Simulation summary

HSE06+D3 predicts that Sb2AsS2 (C2/m) has a mean atomic volume of 24.1 Å³ per atom. In experiments on Sb2AsS2 (C2/m), the volume is 24.04 Å³/atom (diffraction).
PBEsol gives K4O4Ru (C2/m) a mean atomic volume of 18.6 Å³ per atom.
r²SCAN predicts that BaPtSi (P213) (on the lattice of BaRhSi) has a nearest-neighbor distance averaged over all atoms of 2.624 angstrom and an avg. NN distance at the Pt site (3 neighbors) of 2.381 angstrom.
HSE06 gives ErRbS2 (R-3m) (+1% uniaxial strain along [1-100]) a magnetization M of 0.75 μB/atom.
PBEsol gives CaIn9Ir2 (P6/mmm) a mean atomic volume of 23.6 Å³ per atom.
HSE06 predicts that Ag5AlMn (P4/mmm) has a magnetization M of 0.00 μB/atom.
GW (G0W0@PBEsol) gives AlSc3 (Pm-3m) a density of states within about 0.2 eV of the Fermi energy of 1.429 states/eV per atom and a Fermi velocity averaged over the Fermi surface of 2.524 10⁵ m/s.
r²SCAN gives AlGa5N7Y (R3m) (on the lattice of YSc5AlN7) a theoretical band gap of 0.73 eV.
LDA gives Cu3Zn4 (I4/mmm) a density of states within about 0.2 eV of the Fermi energy of 0.224 states/eV per atom.
CHGNet 0.3.0 (machine-learned potential) predicts that C3TiV3 (R3m) (+3% biaxial strain in the (0001) plane) has an E_strain of 17.93 meV/atom and an avg. in-plane stress (+ = tension) of 9.036 GPa.
SCAN gives CoNi2Sn (F-43m) a density of states within about 0.2 eV of the Fermi energy of 0.682 states/eV per atom, a Fermi velocity averaged over the Fermi surface of 5.051 10⁵ m/s, a spin polarisation in the vicinity of the Fermi level of -35.65 % and a largest atomic spin magnetic moment of 1.729 μ_B.
HSEsol gives SrScIr2Ga2 (P-3m1) a density of states within about 0.2 eV of the Fermi energy of 0.243 states/eV per atom, a Hill shear modulus of 48.71 GPa, an E_Hill of 123.8 GPa, a C11 of 210.0 GPa, a C12 of 93.06 GPa and a C13 of 36.92 GPa.
r²SCAN gives ordered ScZr0.5Ti0.5Co2 (P4/mmm) (+1.2% biaxial strain in the (100) plane) (remark: doubtful) a density of states within about 0.2 eV of the Fermi energy of 0.391 states/eV per atom, a spin polarisation in the vicinity of the Fermi level of 58.80 %, a largest atomic spin magnetic moment of 1.305 μ_B, an E_strain of 3.258 meV/atom and an avg. in-plane stress (+ = tension) of 2.857 GPa.
HSE06 gives Ta4ReTe10 (Cm) (-1% biaxial strain in the (001) plane) a density of states within about 0.4 eV of the Fermi energy of 0.346 states/eV per atom.
r²SCAN gives CuPt-ordered GaP0.5As0.5 (R3m) (at 1 GPa) a mean atomic volume of 21.2 Å³ per atom.
SevenNet-0+D3(BJ) (machine-learned potential) predicts that TaMoReSe6 (Cm) has a bulk elastic modulus of 52 GPa.
PBEsol predicts that ordered Sc0.25Al0.75N (P-43m) has a theoretical lowest direct band-gap energy E_dir of 3.631 eV.
r²SCAN predicts that CCuS2Ta2 (P3m1) has a mean atomic volume of 14.6 Å³ per atom.
PBEsol gives ordered InAs0.25Sb0.75 (I-42m) a C44 of 29.42 GPa, a Poisson's ratio (Hill) of 0.295, a theoretical Vickers hardness (H_v, empirical model) of 3.365 GPa, a longitudinal wave velocity of the polycrystalline aggregate of 3.658 km s⁻¹, a transverse elastic wave velocity in the polycrystal of 1.973 km s⁻¹ and a Debye temperature derived from elastic moduli of 205.2 K.
HSE06+D3 gives C7H4Cl2O (P2_1) (-1.5% biaxial strain in the (001) plane) a maximum first-shell H–neighbour separation r_max of 1.105 angstrom and a strain perpendicular to the (001) plane of 1.963 %.
PET-OMAD-S+D3(BJ) (machine-learned potential) gives As2BaGeO8 (C2/m) (-0.8% biaxial strain in the (001) plane) a mean atomic volume of 13.5 Å³ per atom.
SevenNet-0 (machine-learned potential) gives β1-F6K2U (remark: without LO-TO splitting) an ω_max(Γ) of 420 cm^-1.
LDA gives MnCdS2 (P-4m2) (on the lattice of MnCoS2) a magnetization M of 0.93 μB/atom.
r²SCAN predicts that Ag9Cu (C2/m) has a formation energy of 0.03 eV atom⁻¹.